DFT results

crystal & space group & system & functional & remark & result & experimental value \\
\hline
CrB-type BaPb & - & (001) surface plane, 7.2 Å thick film & AM05 & - & vacuum work function 2.1 eV & - \\
SrGa2H2 & P-3m1 & neutral Ga vacancy, 40-atom cell & r²SCAN & - & mean outward displacement of first-shell atoms from the defect site 0.431 Å; maximum host-atom displacement 0.431 Å & - \\
TiPtSi & F-43m & - & TASK & - & harmonic average of the effective mass of holes over crystal directions 0.709 m_e & - \\
trigonal La3LuO6 & P3m1, #156 & (11-20) surface plane, 3.9 Å thick film & GGA-PBE & - & mean distance to the closest neighbouring atom 2.188 Å; film thickness t from the outermost nuclear positions 2.469 Å; shortest nearest-neighbor distance 2.080 Å & - \\
TiGa3 & - & (100) surface slab, ~8 Å thick, outermost Ga replaced by Ge & GGA-PBE & - & electronic DOS in a window of about ±0.2 eV centered on the Fermi energy 0.479 states/eV per atom & - \\
hexagonal boron nitride & P-6m2, #187 & neutral B interstitial (B_i), supercell of 36 atoms & rev-vdW-DF2 & - & net spin magnetic moment per cell 1 μ_B; highest spin magnetic moment among all atomic sites 0.251 μ_B & - \\
hawleyite (cadmium(II) sulfide) & - & N-for-S substitution (NS), 1 in every 16 substituted & MACE-MPA-0 (machine-learned potential) & - & substitution energy E_sub 2.9 eV & - \\
orthorhombic WMoN2 & Pmm2, #25 & neutral missing W atom (VW), supercell of 32 atoms & LDA & - & mean outward displacement of first-shell atoms from the defect site 0.063 Å; maximum host-atom displacement 0.095 Å & - \\
hexagonal carborundum & P-6m2, #187 & isolated sheet, 2L & HSE06@PBE & doubtful & conduction band minimum below the vacuum level 2.4 eV & SiC (4H, P63mc): electron affinity = 3.55 eV \\
HfZrS2Te2 & Pm & sheet, 1 layer & PBE+D3(BJ) & doubtful & electronic DOS in a window of about ±0.2 eV centered on the Fermi energy 0.207 states/eV per atom & - \\
LaRu2Si2 & I4/mmm & Ge substituting for Si, 1 in 10 & GGA-PBE & doubtful: it includes the strain energy of another functional's geometry & substitution energy E_sub 0.6 eV & - \\
trigonal InAlBAs3 & P3m1, #156 & Hg-for-In substitution (HgIn), 1 in every 4 substituted & MACE-MPA-0 (machine-learned potential) & - & substitution energy E_sub 0.6 eV & - \\
orthorhombic Fe2PtPd & Pmmm, #47 & - & GGA-PBE & - & electronic DOS in a window of about ±0.2 eV centered on the Fermi energy 0.682 states/eV per atom; average band velocity magnitude at EF 4.268 10⁵ m/s; DOS spin polarization near EF -50.42 %; highest spin magnetic moment among all atomic sites 2.993 μ_B & - \\
LiRhAl2 & Fm-3m & Si substituting for Al, 1 in 16 & vdW-DF-cx & doubtful: it includes the strain energy of another functional's geometry & substitution energy E_sub 0.2 eV & - \\
tetragonal SiGe5N8 & I-4, #82 & neutral missing Ge atom (VGe) (site 1 of 2), 28-atom cell, chemical potentials of the pure elements & SevenNet-l3i5 (machine-learned potential) & - & defect formation energy 8.1 eV & - \\
hexagonal Ga2TeSe & P63mc, #186 & neutral antisite Se on the Te sublattice (SeTe), supercell of 32 atoms & TASK & - & calculated largest eigenvalue gap in the neighborhood of the Fermi level 1.522 eV; calculated ε(lowest unoccupied) − ε(highest occupied) 1.522 eV & GaTe0.5Se0.5 (alloy, monoclinic, C2/m): band gap = 1.8 eV (nanostructure, photoluminescence) \\